Computed values

high-temperature monoclinic Bi2MoO6 was studied in HSE06 hybrid DFT, where its electronic permittivity equals 4.59.

Within DFT-LDA, BaLa2ZnO5 (space group I4/mcm) is found to have an electronic permittivity of 4.90.

As measured, SrCl2 (Fm-3m) has an electronic permittivity of 2.72 (fluorite). Within DFT (PBE), fluorite-type strontium chloride is found to have an electronic permittivity of 2.88.

Within RPBE, samarium orthoaluminate perovskite is found to have an electronic permittivity of 4.34.

Within PBE0, LiGdF4 (space group I41/a) is found to have an electronic permittivity of 2.22.

When MoSe2 (P63/mmc) is measured, the electronic permittivity is 17.1 (2H, in the basal plane, infrared reflectivity). Within PBE+D3, 2H-molybdenum diselenide is found to have an electronic permittivity of 14.3.

Within HSE06 hybrid DFT, BaCuB2O5 (space group C2) (structure relaxed with r2SCAN+D3) (remark: on the structure from r²SCAN+D3) is found to have an electronic permittivity of 2.96.

Within HSE06 hybrid DFT, BaGd2ZnO5 (space group Pnma) (structure relaxed at the r²SCAN level) (remark: on the structure from r²SCAN) is found to have an electronic permittivity of 4.10.

In the lab, GaS (P63/mmc) shows an electronic permittivity of 5.3 (hexagonal, along c). β-GaS (space group P63/mmc) (on the r2SCAN+rVV10 structure) was studied in HSE06 hybrid DFT (remark: on the structure from r²SCAN+rVV10), where its electronic permittivity equals 5.70.

orthorhombic dysprosium orthoferrite was studied in PBE+U, where its electronic permittivity equals 6.29.

CaGa2O4 (space group Pna21) was studied in r2SCAN0, where its electronic permittivity equals 2.99.

Within revPBE, BaTi4O9 (barium tetratitanate) (space group Pmmn) is found to have an electronic permittivity of 5.60.

In the lab, AgCl (Fm-3m) shows an electronic permittivity of 3.97. Within HSEsol, rock-salt AgCl (space group Fm-3m) is found to have an electronic permittivity of 4.40.

Experimentally, BiB3O6 (C2) has an electronic permittivity of 2.9 (monoclinic, single crystal, along b, 300 K, polarized IR reflectivity). Within RPBE, α-BiBO (remark: it relaxed far from the starting structure) is found to have an electronic permittivity of 3.24.

Within DFT (PBE), SrGa2S4 (strontium thiogallate) (space group Fddd) is found to have an electronic permittivity of 5.23.

BaSm2ZnO5 (space group Pnma) was studied in r2SCAN0, where its electronic permittivity equals 3.89.

Within HSE06+D3, rock salt calcium sulphide (space group Fm-3m) is found to have an electronic permittivity of 4.54.

monoclinic bismuth iron molybdate (r2SCAN-D4 optimized structure) was studied in HSE06 hybrid DFT (remark: on the structure from r²SCAN+D4), where its electronic permittivity equals 5.15.

SmNbO4 (space group C2/c) was studied in HSE06+D3, where its electronic permittivity equals 4.26.

KClO4 (potassium chlorate(VII)) (space group Pnma) was studied in BLYP, where its electronic permittivity equals 2.13.

Bi2ZnB2O7 (space group Pba2) was studied in PBE0, where its electronic permittivity equals 4.01.

As measured, KI (Fm-3m) has an electronic permittivity of 2.7 (table mostly at 300 K). Within revPBE+D3, rock salt potassium iodide is found to have an electronic permittivity of 2.84.

In the lab, SnSe (Pnma) shows an electronic permittivity of 18 (single crystal, along b, 295 K, far-infrared reflectance). α-tin monoselenide was studied in B3LYP, where its electronic permittivity equals 8.16.

columbite manganese niobate was studied in PBE+U, where its electronic permittivity equals 5.36.